Computed values

As measured, Pb7Bi4Se13 (C2/m) has a = 13.991, b = 4.262, c = 23.432 Å (300 K, on the paper's own axes). At the SCAN level, monoclinic Pb7Bi4Se13 (space group #12) shows a lattice parameter a of 14.162 angstrom, a unit-cell edge length b of 4.240 angstrom, a lattice parameter c of 23.780 angstrom and a β angle of 96.79 degrees. At the HSE06+D3 level, cementite-type Pd3Si shows a volume per atom of 14 Å³ per atom. When Cs3Bi2I6Cl3 (P-3m1) is measured, the optical gap is 2.07 eV. According to LC-ωPBE, trigonal Cs3Bi2I6Cl3 (space group #164) (on the r2SCAN+rVV10 structure) has a calculated band gap of 6.9 eV. In experiments on CaMg2Bi2 (P-3m1), a = 4.724 Å (trigonal CaAl2Si2-type, 300 K, powder XRD). At the revPBE level, trigonal CaMg2Bi2 (space group #164) shows a lattice parameter a of 4.833 angstrom and a lattice parameter c of 7.807 angstrom. Measurements on GeO2 (P42/mnm) find a volume of 9.22 Å³/atom (diffraction). At the PBEsol, at 300 K with vibrations, on the crystal relaxed again in that level, tetragonal GeO2 shows a volume per atom of 10 Å³ per atom. At the HSE06+D3 level, pyrochlore Nd2Zr2O7 shows a highest vibrational frequency at Γ including longitudinal-transverse optical splitting of 780 cm^-1. According to PBE+U, LiYbW2O8 (space group P2/c) has a lattice parameter a of 5.013 angstrom, a unit-cell edge length b of 5.988 angstrom, a lattice parameter c of 10.978 angstrom and a β angle of 114.84 degrees. According to revPBE, V2AlC MAX phase (space group #194) (remark: the same as without the splitting, since it is a metal in revPBE) has a highest vibrational frequency at Γ including longitudinal-transverse optical splitting of 686 cm^-1. According to HSE06+D3, kyawthuite (BiSbO4) has an optical permittivity ε_opt of 4.69. According to r2SCAN+D4, elpasolite Cs2AgBiCl6 has a K0 of 30 GPa. In experiments on PbTe (Fm-3m), the formation enthalpy is -70.7 kJ/mol (298 K). According to DFT (r2SCAN), B1 PbTe has a formation energy of -0.5 eV per atom. At the OFR2 level, cubic FeGe shows a formation energy of 0.0 eV per atom. Experimentally, BiTaO4 (phase not stated) has a static permittivity of 43.5 (ceramic, microwave frequency). At the B3LYP level, orthorhombic BiTaO4 shows a total (electronic + ionic) dielectric constant of 44. At the revPBE level, Cr3Si-type V3Ge shows a spin moment at the V site of 0.00 Bohr magnetons. Experimentally, GaBr3 (phase not stated) has a formation enthalpy of -92.4 kcal/mol (298 K). At the r2SCAN-L level, monoclinic GaBr3 (space group #14) shows a formation energy of -0.9 eV per atom. According to hybrid DFT (HSE06), CoNb2O6 (space group Pbcn) has a formation energy of -2.5 eV per atom. Measurements on K2B6O10 (phase not stated) find a formation enthalpy of -1107.4 kcal/mol, or -2.6679 eV/atom (polycrystal, 298 K, solution calorimetry). According to PET-OMat (a learned potential that was trained on PBE), at its own relaxed structure and not DFT's, monoclinic KB3O5 (space group #14) has a formation energy of -2.4 eV per atom. When CaCO3 (R-3c) is measured, the C33 is 85.2 GPa (Brillouin spectroscopy), the C44 is 32.1 GPa (calcite, single crystal, 348 K) and the C66 is 46 GPa (Brillouin scattering). At the AM05 level, calcite (CaCO3) shows a C33 of 83.7 GPa, a C44 of 32.4 GPa and a C66 of 45.3 GPa. Experiment gives CsO2 (I4/mmm) a = 4.469, c = 7.324 Å (295 K, synchrotron X-ray powder diffraction). According to BEEF-vdW, tetragonal CsO2 (space group #139) has a lattice parameter a of 4.540 angstrom and a lattice parameter c of 7.562 angstrom. When Re3B (Cmcm) is measured, a = 2.89, b = 9.313, c = 7.258 Å (diffraction, on the paper's own axes). According to BEEF-vdW, orthorhombic Re3B (space group #63) has a lattice parameter a of 2.910 angstrom, a unit-cell edge length b of 9.395 angstrom and a lattice parameter c of 7.337 angstrom. As measured, CsAuI3 (I4/mmm) has a volume of 41.49 Å³/atom (297 K, diffraction). According to r2SCAN+D4, mixed-valence perovskite CsAuI3 has a volume per atom of 42 Å³ per atom. Measurements on Cu3NbSe4 (P-43m) find a band gap of 2.17 eV (powder, diffuse reflectance edge). At the PBE0 level, sulvanite Cu3NbSe4 (space group #215) (on the r2SCAN structure) shows a calculated band gap of 2.9 eV. Experimentally, KSb (P21/c) has a band gap of 0.9 eV. At the hybrid DFT (HSE06) level, KSb (space group P21/c) shows a calculated band gap of 1.2 eV. At the revPBE level, D03 Fe3Si shows a K0 of 209 GPa. Experiment gives RhAl (Pm-3m) a formation enthalpy of -212.7 kJ/mol, or -1.102 eV/atom (powder, direct synthesis calorimetry). According to DFT (PBE), B2 RhAl (space group Pm-3m) has a formation energy of -1.1 eV per atom. Experiment gives BaFeF4 (Cmc21) a volume of 15.33 Å³/atom (diffraction). According to hybrid DFT (HSE06), orthorhombic BaFeF4 (space group #36) has a volume per atom of 16 Å³ per atom. Experimentally, Sc (P63/mmc) has a shear modulus of 28.8 GPa (hcp, polycrystal), a Young's modulus of 74.4 GPa (α, 300 K), a Poisson's ratio of 0.279 (polycrystal, 295 K), a C11 of 99.3 GPa (hcp, single crystal, 298 K), a C12 of 45.7 GPa (α, hexagonal close-packed, single crystal, 293 K, adiabatic) and a C13 of 29.4 GPa (295 K, measured values compiled by Hearmon). At the DFT (r2SCAN) level, hcp Sc (space group P63/mmc) shows an isotropic shear modulus of 37.2 GPa, an aggregate Young's modulus of 91.6 GPa, an isotropic Poisson's ratio of 0.233, a C11 of 109 GPa, a C12 of 43.4 GPa and a C13 of 21.4 GPa. At the hybrid DFT (HSE06) level, jeppeite (K2Ti6O13) (space group #12) shows a lattice parameter a of 15.647 angstrom, a unit-cell edge length b of 3.775 angstrom, a lattice parameter c of 9.107 angstrom and a β angle of 100.11 degrees. Experimentally, Na2CdGe2Se6 (Cc) has a volume of 27.11 Å³/atom (296 K, diffraction). According to PBE0, monoclinic Na2CdGe2Se6 (space group #9) has a volume per atom of 28 Å³ per atom. Experimentally, CaTiO3 (Pnma) has a formation enthalpy of -1661 kJ/mol (298 K, Kubaschewski's thermochemical tables). At the DFT (r2SCAN) level, cubic perovskite CaTiO3 shows a formation energy of -3.4 eV per atom. According to PBE+U, 1T-CrTe2 has a volume per atom of 27 Å³ per atom. In the lab, TiCoSn (F-43m) shows a = 5.997 Å (diffraction). According to HSEsol, half-Heusler TiCoSn has a lattice parameter a of 5.908 angstrom.